DFT results

| formula | space group | system | experimental value | theory | remark | result |
|---|---|---|---|---|---|---|
| cubic CaPdTe | F-43m | - | - | r2SCAN0 | - | mean atomic volume 24.3 Å³/atom |
| B3N2P | P3m1 | - | - | r²SCAN | - | cell length a 2.785 angstrom; lattice constant c 6.913 angstrom; mass density 3.269 g/cc; ⟨dNN⟩ 1.623 angstrom |
| bcc TeF6 | Im-3m | - | - | rev-vdW-DF2 | doubtful: two programs disagree under rev-vdW-DF2 | calculated band gap 3.28 eV |
| rhombohedral F6MnPt | R-3 | +3% [11-20] uniaxial strain | unstrained F6MnPt (R-3): volume = 13.30 Å³/atom (diffraction) | HISS | - | mean atomic volume 14.7 Å³/atom |
| zinc-blende manganese telluride | - | - | MnTe (NiAs type, P63/mmc): ordered moment = 5 μB (for Mn) | HSE | - | largest single-site spin moment (m_max) 4.717 μB |
| orthorhombic At2H4Li5Na | C222 | - | - | r2SCAN+D3(BJ)-ATM | without LO-TO splitting | highest phonon wavenumber at q = 0 (without LO–TO splitting) 896 1/cm |
| tetragonal Nb4Ta3 | I4/mmm | (110) plane strained biaxially by -1.5% | - | r²SCAN | - | N(E) within ~0.2 eV of EF 1.406 states/eV per atom; energy relative to the unstrained structure 6.533 meV atom⁻¹; direction-averaged in-plane stress σip (positive for tension) -3.697 GPa |
| Hf4ZnSnC2 | P-6m2 | - | - | HSE | doubtful: it includes the strain energy of another functional's geometry | formation energy from the elements -0.74 eV per atom |
| monoclinic Ag2Ba2S2Se | C2/m | (001) plane strained biaxially by +3%, remaining dimensions unchanged | - | HSE | - | ⟨dNN⟩ 2.773 angstrom; shortest Ba nearest-neighbour distance 3.155 angstrom; maximum first-shell bond length around barium 3.667 angstrom |
| Cd3Hg2S4Te | Imm2 | at 4 GPa | - | r²SCAN | - | cell length a 4.218 angstrom; length of lattice vector b 4.226 angstrom; lattice constant c 28.85 angstrom; mass density 6.422 g/cc; ⟨dNN⟩ 2.533 angstrom; shortest S nearest-neighbour distance 2.503 angstrom |
| NiAs-type titanium arsenide | P63/mmc | [11-20], [1-100] shear strain component = +1.5% | - | LAK | - | N(E) within ~0.2 eV of EF 0.763 states/eV per atom; avg. Fermi velocity vF 3.157 10⁵ m/s; energy relative to the unstrained structure 0.723 meV atom⁻¹; τ 0.874 GPa |
| ZrTiS4Br4 | C2 | - | - | rVV10 | - | mean atomic volume 25.6 Å³/atom |